Volume, by material and method

### CePd3In2 (Pnma)
| source | value | notes |
|---|---|---|
| expt. | 19.53 Å³/atom | diffraction |
| r2SCAN meta-GGA | 19.8 Å³/atom | calculated |

### scheelite-type BiAsO4
| source | value | notes |
|---|---|---|
| expt. | 12.58 Å³/atom | diffraction |
| PBE0 | 12.61 Å³/atom | calculated |
| HSE06 hybrid DFT | 12.62 Å³/atom | calculated |
| DFT (PBE) | 13.16 Å³/atom | calculated |

### Heusler HoAu2In
| source | value | notes |
|---|---|---|
| expt. | 20.27 Å³/atom | diffraction |
| DFT (PBEsol) | 20.49 Å³/atom | calculated |
| MACE-MPA-0 (machine-learned potential) | 21.31 Å³/atom | calculated |
| r2SCAN meta-GGA | 20.65 Å³/atom | calculated |

### NdNi4B (P6/mmm)
| source | value | notes |
|---|---|---|
| expt. | 12.74 Å³/atom | diffraction |
| r2SCAN meta-GGA | 12.59 Å³/atom | calculated |
| DFT (PBE) | 12.84 Å³/atom | calculated |

### orthorhombic TlO4Cl (Pnma)
| source | value | notes |
|---|---|---|
| expt. | 17.02 Å³/atom | diffraction |
| r2SCAN meta-GGA | 16.68 Å³/atom | calculated |
| HSE06 hybrid DFT | 18.05 Å³/atom | calculated |
| DFT (PBEsol) | 16.66 Å³/atom | calculated |

### C6H6OS4 (Cc)
| source | value | notes |
|---|---|---|
| expt. | 13.40 Å³/atom | 293 K, diffraction |
| r²SCAN+rVV10 | 12.56 Å³/atom | calculated |

### Be2SiO4 (R-3)
| source | value | notes |
|---|---|---|
| expt. | 8.75 Å³/atom | 298 K, diffraction |
| PBE0 | 8.78 Å³/atom | calculated |
| r2SCAN meta-GGA | 8.8 Å³/atom | calculated |
| HSE06 hybrid DFT | 8.78 Å³/atom | calculated |

### orthorhombic SiSe2 (Ibam)
| source | value | notes |
|---|---|---|
| expt. | 28.25 Å³/atom | diffraction |
| DFT (PBEsol) | 28.6 Å³/atom | calculated |
| DFT (PBE) | 36.88 Å³/atom | calculated |
| HSE06 hybrid DFT | 35.55 Å³/atom | calculated |